DFT results

vdW-DF2 gives a Hf-on-Zn substitution (HfZn) in 2H-ZnS (on 1 of 18 sublattice sites) (remark: doubtful: the moment doesn't fit the electron count, so bands are partly filled on this k-mesh) a computed maximum gap around the Fermi energy of 1.613 eV and a computed energy separation between the highest filled and lowest empty states of 0.000 eV. In experiments on undoped ZnS (P63mc), the band gap is 3.87 eV.
LDA gives ordered GaP0.2Sb0.8(100) surface (No. 44) (4.2 Å thick film) (remark: doubtful: it includes the strain energy of another functional's geometry) a surface formation energy of 0.57 J m-2.
HSE12s predicts that the (11-20) surface of Ti2VMoC4 (R3m) (6.0 Å film) has a workfunction of 4.04 eV.
LDA predicts that a Cu-on-Ge substitution (CuGe) in Sc2CoAl4Ge2 (No. 139) (on 1 of 8 sublattice sites) (remark: doubtful: it includes the strain energy of another functional's geometry) has a substitutional energy of 1.14 eV.
PBEsol predicts that a neutral Mo vacancy in Ti3MoCo2Cu2 (P4mm) (32-atom cell) has a DOS near E_F (about ±0.4 eV) of 0.879 states/eV per atom, a spin polarization near the Fermi level of -6.32 %, a net spin magnetization integrated over the cell of 3.386 μ_B and a maximum site-projected spin moment of 0.682 μ_B.
HSE06 gives K4ZnSb2 (No. 166) a computed maximum gap around the Fermi energy of 1.490 eV and a computed energy separation between the highest filled and lowest empty states of 1.490 eV.
HSE06 predicts that a neutral Li interstitial (Li_i) in Li3As (No. 194) (supercell of 24 atoms) has a computed energy separation between the highest filled and lowest empty states of 0.000 eV.
PBEsol predicts that a Cu-on-Ni substitution (CuNi) (next to 3 Sb) in La2Ni2SbP (No. 187) (on 1 of 8 sublattice sites) has a DOS near E_F (about ±0.4 eV) of 0.626 states/eV per atom.
HSE06 gives SrCa2Zn2 (No. 139) an E_form of -0.07 eV atom⁻¹.
HSE06 gives an I-on-Te substitution (ITe) (site 1 of 2) in Sc4SiTe3 (No. 139) (on 1 of 15 sublattice sites) a DOS near E_F (about ±0.4 eV) of 0.375 states/eV per atom.
HSE06 gives BaCoP2O7 (P-1) a computed maximum gap around the Fermi energy of 4.910 eV and a maximum site-projected spin moment of 2.686 μ_B.
PET-OMat-S (machine-learned potential) gives Rb2GeClBr3 (No. 71) an average volume per atom of 36.7 A^3/atom.